First-principles data

At the PBEsol level, tetragonal PdFe4Co4Ni [P4mm, tetragonal] shows a reflectivity R(λ = 589 nm) of 61.43 %, a 589 nm refractive index of 3.434, an extinction coefficient k at 589 nm of 3.994, a 193 nm refractive index of 1.359 and an extinction coefficient k at 193 nm of 1.817.
According to r2SCAN-L, rhombohedral AgNi8In3 [R3m, rhombohedral] (under 10 GPa pressure) has a calculated band gap of 0.00 eV.
According to LDA, hexagonal Ga2GeN [P6_3/mmc, hexagonal] (under 3 GPa pressure) has a DOS within ~0.2 eV of EF of 0.345 states/eV per atom.
According to r2SCAN, monoclinic BaIn4As2 [C2/m, monoclinic] has a D_calc of 6.189 g/cm^3, an average nearest-neighbor distance ⟨dNN⟩ of 2.875 Å, a unit-cell edge length a of 11.85 Å, a unit-cell parameter b of 4.036 Å, a c lattice constant of 9.216 Å and a ∠(a, c) of the conventional cell of 114.6 deg.
According to r2SCAN, tetragonal ErIrSi3 [I4mm, tetragonal] (+0.8% [001] uniaxial strain) has an atomic volume of 17.0 A^3/atom.
According to MS2, cubic silver [Im-3m, cubic] (under 2 GPa pressure) has an atomic volume of 16.6 A^3/atom. When Ag (Fm-3m) at ambient pressure is measured, the volume is 17.05 Å³/atom (293 K, diffraction).
According to rSCAN, tetragonal Ti3AuIn2 [P4/mmm, tetragonal] (biaxial ε∥ = -1.5%, (001) plane) has a DOS within ~0.2 eV of EF of 0.885 states/eV per atom.
At the CHGNet 0.3.0 (machine-learned potential) level, Ag2GeTe3 [Cmc21] (-3% biaxial strain in the (100) plane) (remark: doubtful: it relaxed to a cell whose proportions differ from the given one's by over 8%) shows an E(ε) − E(0) of 2.019 meV/atom and a mean biaxial stress (tension positive) of -0.272 GPa.
At the PBEsol level, orthorhombic Ti3MoSi2 [Fmm2, orthorhombic] shows an atomic volume of 14.8 A^3/atom.
At the r2SCAN level, Co4Pd5PtNi2 [P1] (P1 order with 35% unlike pairs) shows a net magnetization of 0.96 μB per atom.
At the r2SCAN level, AgC2N3 [Cmcm] (+2% uniaxial strain along [001]) shows a unit-cell parameter b of 5.983 Å, a c lattice constant of 16.42 Å, a D_calc of 3.343 g/cm^3, an average nearest-neighbor distance ⟨dNN⟩ of 1.331 Å, a smallest first-neighbour distance of silver of 2.043 Å and a distance from silver to the furthest atom in its first coordination sphere of 2.043 Å.
At the HSE06 level, cubic Mg6SnSiNF [F-43m, cubic] shows an atomic volume of 16.4 A^3/atom.
According to GW (G0W0 from r2SCAN), triclinic C10HgMn2O10 [P-1, triclinic] ((010)-plane biaxial strain: +4.5%, cell clamped out of plane) has a calculated Eg (direct) of 4.623 eV.
At the HSE06 level, TaNb2MoW12 [Fmmm] (at 12 GPa) shows a DOS within ~0.4 eV of EF of 0.325 states/eV per atom.
At the PBEsol level, orthorhombic TaCu2 [Immm, orthorhombic] (remark: doubtful) shows a DOS within ~0.2 eV of EF of 0.368 states/eV per atom.
According to HSE06+D3, orthorhombic carbon ditelluride [Pnma, orthorhombic] has a calculated band gap of 1.59 eV.